Lattice constant a: calculated and measured

cubic perovskite CsCdF3 (Pm-3m). Calculations give 4.487 Å with r2SCAN, 4.559 Å with PBE, 4.463 Å with PBEsol and 4.517 Å with HSE06. Experiment gives 4.47 Å, 4.465 Å (cubic perovskite) and 4.467 Å (cubic perovskite, 300 K, synchrotron powder x-ray diffraction).

LiRhAl2 (Fm-3m). Calculations give 5.993 Å with r2SCAN, 6.033 Å with PBE and 5.982 Å with PBEsol. In the lab it is 5.977 Å (diffraction).

GdNi5 (P6/mmm). Calculations give 4.825 Å with PBEsol. Measurements give 4.914 Å (powder X-ray diffraction), 4.906 Å (CaCu5 type) and 4.912 Å (X-ray diffraction).

CeMn2Si2 (I4/mmm). Calculations give 3.896 Å with PBEsol. Measurements give 4.01 Å (ThCr2Si2 type, powder, X-ray diffraction) and 3.97 Å (ThCr2Si2-type tetragonal, 4 K, neutron powder diffraction).

Ag3CuS2 (I41/amd). Calculations give 8.905 Å with PBE, 8.937 Å with HSE06, 8.908 Å with PBE0, 7.932 Å with LDA and 8.537 Å with r2SCAN. In the lab it is 8.633 Å (jalpaite) and 8.671 Å (diffraction).

LaRu2Si2 (I4/mmm). Calculations give 4.23 Å with r2SCAN, 4.198 Å with PBEsol and 4.24 Å with PBE. Experiment gives 4.22 Å (diffraction).

Cs2MgH4 (I4/mmm). Calculations give 4.301 Å with HSE06, 4.231 Å with PBEsol and 4.293 Å with r2SCAN. Measurements give 4.326 Å (X-ray and neutron powder diffraction at ambient conditions).

K2TcF6 (P-3m1). Calculations give 5.755 Å with r2SCAN. Experiment gives 5.807 Å (K2GeF6 type) and 5.796 Å (single crystal, 213 K, single-crystal X-ray diffraction).